Compound  Space group  Case  Functional  Magnetization M [Bohr magnetons per atom]  measured
PtFe4Ni3  C2  -  HSE06  1.87  -
CoAu5  P4/mmm  +0.75% biaxial strain in the (001) plane  r2SCAN+rVV10  0.34  -
TiMnCo$_{4}$  F$\bar{4}$3m, No. 216  under biaxial strain of +3% in the (001) plane, other dimensions fixed  AM05  1.35  -
CuMn3Ag2  Pm  -  HISS  0.65  -
UBiTe  P4/nmm  +3% biaxial strain in the (001) plane, other dimensions held  HSE06  0.94  unstrained UBiTe (P4/nmm): saturation moment per atom 0.7333 μB (single crystal, along c, 2 K, VSM magnetisation against field)
Co$_{2}$Ag$_{2}$Cu  R3m, No. 160  -  vdW-DF2  0.60  -
Np$_{3}$Te$_{4}$  I$\bar{4}$3d, No. 220  -  HISS  1.85  -
Pt$_{4}$NiCu$_{5}$  P4/mmm, No. 123  at the lattice parameters of Pt$_{4}$AuCu$_{5}$  PBEsol  0.05  -
Fe5Mn6Ge  Immm  -  r2SCAN  2.96  -
SrCo$_{3}$  R$\bar{3}$m, No. 166  at the lattice parameters of SrCu$_{3}$  LDA  1.00  -
MnCoNi$_{4}$  Pmmm, No. 47  -  SCAN+rVV10  1.31  -
MgCo$_{6}$GaC$_{2}$  Fm$\bar{3}$m, No. 225  -  r2SCAN  0.52  -